DFT results

Q: What does SevenNet-0 (machine-learned potential) give for Co8MoNb2Ta (P3m1)?
A: The atomic volume is 13 Å^3/atom.

Task: estimate the r²SCAN result for a sheet of MoTe4W (under an in-plane biaxial strain of +2.4%).
Answer: VBM depth below vacuum 5.1 eV

Q: What does PBEsol give for HfWCo2Si2 (Pmc21) (remark: doubtful: it includes the strain energy of another functional's geometry)?
A: The formation enthalpy is -0.7 eV atom⁻¹.

Task: estimate the PET-OMat-S (machine-learned potential) result for AgCu3Nb2 (R-3m) (remark: without LO-TO splitting).
Answer: highest phonon wavenumber at q = 0 (without LO–TO splitting) 323 cm-1

Task: estimate the LDA result for I2PPbY (P-6m2).
Answer: calculated Eg (direct) 0.843 eV

Q: What does LDA give for Al3C4Zr2 (P63/mmc)?
A: The calculated band gap is 0.0 eV.

Task: estimate the PBE result for Cd2SSe (R-3m) (ε_biax = -0.8% in the (0001) plane).
Answer: strain energy 0.996 meV/atom and average in-plane stress (tensile positive) -0.884 GPa

Q: What does PBEsol give for alpha-titanium (P63/mmc) (remark: without LO-TO splitting)?
A: The highest phonon wavenumber at q = 0 (without LO–TO splitting) is 194 cm-1.

In the lab, Fe0.25Pt0.75 (alloy, Fm-3m) shows a saturation moment per atom of 0.94 μB (4.2 K, magnetization).
Q: What does PBEsol give for FePt3 (P4/mmm)?
A: The net spin moment is 0.0 Bohr magnetons per atom.

Measurements on VSi2 (P6422) find a volume of 12.82 Å³/atom (diffraction).
Q: What does PBE give for C40 vanadium disilicide (P6422)?
A: The atomic volume is 13 Å^3/atom.

Task: estimate the PBE result for Hf2NbO8Ti (P-4m2) (in the unit cell of Hf2GeTiO8).
Answer: net spin moment 0.0 Bohr magnetons per atom

Task: estimate the PBE+U result for B6EuIr12 (R-3m).
Answer: maximum atom-resolved spin moment 6.690 Bohr magnetons

Task: estimate the PBEsol result for AsGa4P3 (Amm2) (uniaxial strain ∥ [100]: +2.25%, transverse dimensions constant).
Answer: calculated Eg (direct) 1.085 eV

Task: estimate the EAM (force field) result for Co3NiCu4 (C2) (-1% biaxial strain in the (100) plane).
Answer: atomic volume 11 Å^3/atom

Task: estimate the HSE06@PBE result for Ba2LaO6Ta (Pmm2) (at 2 gigapascals).
Answer: calculated Eg (direct) 4.847 eV

Task: estimate the MACE-MPA-0 (machine-learned potential) result for La2RuAlO6 (I4/m) (+2.4% uniaxial strain along [001]).
Answer: strain energy 4.182 meV/atom and applied uniaxial stress (σ > 0 for tension) 4.572 GPa

Q: What does MACE-MPA-0 (machine-learned potential) give for C5Si4Sn (Imm2) (ε_biax = +0.5% in the (001) plane)?
A: The atomic volume is 12 Å^3/atom.

Task: estimate the PBEsol result for Cs4PtPd (R-3m).
Answer: density ρ 5.306 g/cc, average nearest-neighbor distance ⟨dNN⟩ 3.456 Å, lattice constant a 5.686 Å, lattice constant c 27.93 Å and average distance from the Cs site to its first coordination shell 3.703 Å

Q: What does PBE+U give for Li4TiO4 (Cmcm) (+1% uniaxial strain along [001]) (remark: doubtful: the k-points may have missed a band edge, or a crossing of bands)?
A: The electron effective mass m* is 2.21 m0.

Task: estimate the LDA+U result for defect antifluorite CoLi6O4.
Answer: net spin moment 0.3 Bohr magnetons per atom

Task: estimate the PBE result for MoW (Cmme).
Answer: atomic volume 16 Å^3/atom

Q: What does GW (G0W0@PBE) give for Al2AsGa2P3 (Pm) (at 1 gigapascals)?
A: The calculated Eg (direct) is 2.143 eV.

Q: What does PET-OMAD-S (machine-learned potential) give for L12 GeNi3 (at 8 gigapascals)?
A: The lowest ω_opt(Γ) (< 0 if imaginary) is 185.7 cm-1.

Q: What does PBE give for Ge2Pd5PtSi (Pm) ([100] axis strained uniaxially by +1%)?
A: The DOS within ~0.2 eV of EF is 0.222 states/eV per atom, the strain energy is 0.346 meV/atom and the applied uniaxial stress (σ > 0 for tension) is 0.711 GPa.